Task: estimate the PBE+D3(BJ)+SOC result for perovskite barium stannate (under 5 GPa) (remark: doubtful).
Answer: directionally averaged hole effective mass (harmonic mean) 0.972 m0

Q: What does DFT-LDA give for YInN2 [R-3m]?
A: The directionally averaged hole effective mass (harmonic mean) is 0.424 m0.

Task: estimate the GGA-PBEsol result for defect chalcopyrite cadmium thiogallate (under 1.5 GPa).
Answer: directionally averaged hole effective mass (harmonic mean) 0.429 m0, G_VRH 23.73 GPa, modulus of elasticity (Hill average) 61.08 GPa, elastic stiffness coefficient c11 67.23 GPa and elastic stiffness coefficient c12 32.38 GPa
When CdGa2S4 (I-4) at ambient pressure is measured, the hole mass is 0.59 m_e (single crystal, 10 K, analysis of measured exciton spectra).

Task: estimate the GGA-PBEsol result for ZrSiC2 [R3m] (+2.25% [0001] uniaxial strain).
Answer: directionally averaged hole effective mass (harmonic mean) 0.757 m0, elastic stiffness coefficient c11 287.8 GPa, elastic stiffness coefficient c12 88.47 GPa, elastic stiffness coefficient c13 80.00 GPa and elastic stiffness coefficient c33 341.0 GPa

Q: What does GGA-PBEsol give for zinc-blende cadmium telluride (-3% [111] uniaxial strain, lateral dimensions fixed)?
A: The directionally averaged hole effective mass (harmonic mean) is 0.158 m0, the strain energy Es is 7.245 meV atom⁻¹ and the σ_uniaxial (tensile > 0) is -2.097 GPa.
Measurements on unstrained CdTe (zincblende, F-43m) find a hole mass of 0.63 m_e (300 K).

Task: estimate the GFN1-xTB (tight binding) result for boron nitride [Fmm2] (under 4 GPa).
Answer: directionally averaged hole effective mass (harmonic mean) 1.442 m0

Task: estimate the GGA-PBEsol result for potassium lutetium sulfide [R-3m].
Answer: directionally averaged hole effective mass (harmonic mean) 0.475 m0, G_VRH 32.33 GPa, modulus of elasticity (Hill average) 79.53 GPa, elastic stiffness coefficient c11 101.0 GPa and elastic stiffness coefficient c12 25.31 GPa

Q: What does rSCAN give for TiSiC2 [P-4m2] (+1% biaxial strain in the (110) plane)?
A: The directionally averaged hole effective mass (harmonic mean) is 1.203 m0, the strain energy Es is 1.376 meV atom⁻¹ and the half-trace of the in-plane stress tensor (compression negative) is 2.035 GPa.